First-principles data

Q: What does r2SCAN with spin–orbit coupling give for YBiF6 (space group Fm-3m)?
A: The spin splitting of the valence band is 0.00 meV, the valence-band spin-splitting strength α_v is 0.00 eV Å, the CB spin splitting is 0.00 meV and the linear spin-splitting coefficient of the conduction band is 0.00 eV Å.

Q: What does r2SCAN meta-GGA give for Ti3Ru2Sn3 (space group P-62m)?
A: The N(E_F) is 0.36 per eV per atom.

Task: estimate the r2SCAN meta-GGA result for SrCu4S3 (space group Cmcm).
Answer: V_zz at the Sr nucleus 1.62 ×10²¹ V/m², η_Q(Sr) 0.62, Sr quadrupolar coupling magnitude 12.0 MHz and highest nuclear quadrupole resonance frequency of strontium 1.93 MHz

Q: What does r2SCAN meta-GGA give for EuCuScSeS2 (space group Cmcm)?
A: The calculated lowest direct bandgap is 0.12 eV.

Q: What does r2SCAN meta-GGA give for LiSrAs (space group Pnma)?
A: The band gap pressure coefficient is -55.5 meV/GPa, the calculated hydrostatic deformation potential of the gap (dE_g/dlnV) is 2.24 eV, the calculated hydrostatic deformation potential of the lowest direct gap (dE/d ln V) is 2.24 eV and the K is 40.3 GPa.

Q: What does r2SCAN+U give for Cs3Mo4O4(PO4)3 (space group P1)?
A: The electron effective mass is 9.60 m₀.

Task: estimate the r2SCAN meta-GGA result for FrLiF2 (space group C2/c).
Answer: m*_DOS (electrons) 0.41 m₀, effective DOS N_c (T = 300 K) 6.7e+18 cm^-3, energy separation to the next conduction band 1.37 eV, m_h* 6.2 m₀, hole density-of-states effective mass 12 m₀ and effective valence band density of states (300 K) 1e+21 cm^-3

Task: estimate the r2SCAN meta-GGA result for TiMn2Pt8 (space group C2/m).
Answer: Mn quadrupolar coupling magnitude 11.2 MHz and highest nuclear quadrupole resonance frequency of manganese 3.06 MHz

Task: estimate the r2SCAN meta-GGA result for UAm2N4 (space group Pbam).
Answer: calculated band gap E_g 0.00 eV

Q: What does r2SCAN+U give for RbGdFeO3 (space group P2_1/m)?
A: The Gd quadrupolar coupling magnitude is 621 MHz, the highest nuclear quadrupole resonance frequency of gadolinium is 358 MHz, the V_zz at the Fe nucleus is 23.1 ×10²¹ V/m² and the η_Q(Fe) is 0.28.

Task: estimate the r2SCAN meta-GGA result for Y2ScN3 (space group P-3m1).
Answer: electron effective mass 0.23 m₀

Task: estimate the r2SCAN meta-GGA result for Li4Pd2TlGe (space group P-4m2).
Answer: N(E_F) including spin-orbit coupling 0.34 per eV per atom

Task: estimate the r2SCAN meta-GGA result for Gd2Ti2O7 (space group Cmc2_1).
Answer: Curie–Weiss θ -2.0 K
Experiment gives Gd2Ti2O7 (Fd-3m) a Curie-Weiss temperature of -9.6 K (from the magnetic susceptibility, on a polycrystal).

Q: What does r2SCAN+rVV10 give for Y3ScSb2 (space group Immm)?
A: The Sb 5p orbital occupancy per atom is 3.8 and the occupied Sb 5p band centre relative to E_F is -3.25 eV.

Task: estimate the r2SCAN+rVV10 shifted to the HSE06 gap result for Rb2CeBr4Cl2 (space group C2/m).
Answer: long-wavelength refractive index 1.87, high-frequency relative permittivity 3.49, n at 589 nm 1.97, long-wavelength refractive-index anisotropy 0.078, Δn(589 nm) 0.122 and photon energy hν at the 1 per micron onset of direct absorption 2.83 eV

Task: estimate the r2SCAN meta-GGA result for La2Ta3Ge4 (space group P21/c).
Answer: La 5d orbital occupancy per atom 2.4, occupied La 5d band centre relative to E_F -2.56 eV, La 4f orbital occupancy per atom 0.2, occupied La 4f band centre relative to E_F -1.79 eV, Ta 5d orbital occupancy per atom 4.0 and occupied Ta 5d band centre relative to E_F -2.05 eV

Q: What does r2SCAN+rVV10 shifted to the HSE06 gap give for K3PmHo2Se6 (space group C2/m)?
A: The long-wavelength refractive index is 2.28, the high-frequency relative permittivity is 5.21, the n at 589 nm is 2.43, the long-wavelength refractive-index anisotropy is 0.129, the Δn(589 nm) is 0.178 and the Abbe coefficient is 11.

Task: estimate the r2SCAN+rVV10 result for MgZnSe2 (space group Cm).
Answer: electron effective mass 0.18 m₀

Q: What does r2SCAN meta-GGA give for RuIr6Cu (space group P4/mmm)?
A: The CIELAB lightness is 90, the colour parameter a* is 1, the color parameter b* is 1 and the C*_ab is 2.

Q: What does r2SCAN meta-GGA give for V2Ga2Al7 (space group C2/m)?
A: The shortest Ga–Al distance is 2.57 Å and the shortest V–Al distance is 2.57 Å.

Q: What does r2SCAN+U+rVV10 give for Cs3MnCl5 (space group I4/mcm)?
A: The G is 9.1 GPa, the E is 22.9 GPa, the Poisson's coefficient ν is 0.26, the theoretical density is 3.44 g/cc, the K is 16.0 GPa and the Ranganathan–Ostoja-Starzewski anisotropy index is 0.64.
Experiment gives it a density of 3.35 g/cm³ (Cs3CoCl5 type, directly measured).

Q: What does r2SCAN meta-GGA give for Sc3Te2Se (space group C2/m)?
A: The reflectivity at 450 nm is 25 %, the reflectivity at 550 nm is 19 %, the reflectivity at 633 nm is 35 % and the reflectivity at 650 nm is 39 %.

Q: What does r2SCAN meta-GGA give for Ni3Pd5 (space group P4/mmm)?
A: The average QTAIM charge of Ni is 0.32 e and the average QTAIM charge of Pd is -0.19 e.

Task: estimate the r2SCAN meta-GGA result for La2Ni4CuGe3 (space group P-4m2).
Answer: imaginary part of the interband dielectric function at 3 eV 10 and imaginary part of the interband dielectric function at 5 eV 7.2